Calculated properties

We ran HSE06 on the (110) surface of Sr6GeN2 (C2/m) (9.5 Å film) and found that its theoretical band gap is 0.00 eV.

We ran HSEsol on AgSbH4F2 (I4/mmm) and found that its theoretical band gap is 0.00 eV.

We ran HSE06+D3(BJ) on a two-dimensional (2D) nanosheet of rhombohedral Ta2W2O11 (R-3m) (1 layer) and found that its theoretical band gap is 4.41 eV.

We ran HSEsol on the (001) surface plane of monoclinic SrPO3F (strontium monofluorophosphate) (P21/c) (6.9 Å film) and found that its theoretical band gap is 6.62 eV.

When a (110)-oriented tetragonal La5YAg4 surface (P4/mmm) (7.9 Å film) is calculated with HSE06, the theoretical band gap is 0.00 eV.

When a (110)-oriented NaCl-type lithium iodide surface (8.4 Å film) is calculated with evGW0@r2SCAN, the theoretical band gap is 6.65 eV. In the lab, bulk LiI (rock salt, Fm-3m) shows a band gap of 6.1 eV (mostly low-temperature values).

When a (100)-oriented tetragonal V7Cr surface (I4/mmm) (8.3 Å film) is calculated with HSE06, the theoretical band gap is 0.00 eV.

When HgCd4S2Se3 (Cm) is calculated with HSE06, the theoretical band gap is 1.15 eV.

When the (11-20) surface of IrRh2Pt (R-3m) (6.8 Å film) is calculated with vdW-DF-cx, the theoretical band gap is 0.00 eV.

We ran PBEsol+DMFT on monoclinic MnNi3Ga (C2/c) and found that its theoretical band gap is 0.00 eV.

We ran r2SCAN on cubic Sc2Ru6B (Fm-3m) and found that its theoretical band gap is 0.00 eV.

When beta-lead dioxide is calculated with HSE06, the theoretical band gap is 0.00 eV. As measured, it has an optical gap of 1.7 eV (β).

When a (100)-oriented monoclinic Cs2HfCl4Br2 surface (C2/m) (6.4 Å film) is calculated with HSE06, the theoretical band gap is 5.01 eV.

When a (010)-oriented orthorhombic BaCu2Al surface (Pmmn) (10.4 Å film) is calculated with HSE06, the theoretical band gap is 0.00 eV.

We ran GW (G0W0@r2SCAN) on a (100)-oriented tetragonal BaZrN2 surface (P4/nmm) (6.2 Å film) and found that its theoretical band gap is 2.19 eV. Measurements on bulk BaZrN2 (P4/nmm) find a band gap of 1.97 eV (polycrystal, optical absorption edge).

We ran HSE06 on tetragonal SnGe4Se3Te2 (I4mm) and found that its theoretical band gap is 0.64 eV.

When a (010)-oriented monoclinic K2HgTe2 surface (C2/m) (14.1 Å film) is calculated with r2SCAN, the theoretical band gap is 2.08 eV.

We ran HSE06 on the (010) surface of Hf2CuGe (P21/m) (5.6 Å film) and found that its theoretical band gap is 0.00 eV.

When Ca4FeMn2C5 (C2/m) is calculated with HSE06, the theoretical band gap is 0.00 eV.

When AgCu2GaTe4 (Amm2) is calculated with HSE06, the theoretical band gap is 0.00 eV.

We ran HSE06 on a (010)-oriented triclinic LiInF3 surface (P-1) (9.5 Å film) and found that its theoretical band gap is 0.00 eV.

We ran HISS on rhombohedral CaS2O6 (R3) and found that its theoretical band gap is 8.02 eV.

When hexagonal Ca2Au3Zn6 (P-62m) is calculated with HSE06, the theoretical band gap is 0.00 eV.

We ran HSE06 on a (001) slab of Ni2PtF8 (about 8 Å thick (on the ordered crystal's own axes)) (remark: not the ground state) and found that its theoretical band gap is 3.69 eV.